With r²SCAN, we obtain for TaNO (C2/m) (-1.6% biaxial strain in the (001) plane) a cell volume per atom of 13.2 A^3/atom. When unstrained TaNO (C2/m) is measured, the volume is 13.51 Å³/atom (diffraction).
Calculations on MgHg3S2Te2 (R3m) with vdW-DF2 yield a cell volume per atom of 34.0 A^3/atom.
With r²SCAN, we obtain for AgLaMg4 (P4/mmm) a cell volume per atom of 23.6 A^3/atom.
With r²SCAN, we obtain for scheelite WCaO4 a cell volume per atom of 13.1 A^3/atom. Experiment gives it a volume of 13.03 Å³/atom (diffraction).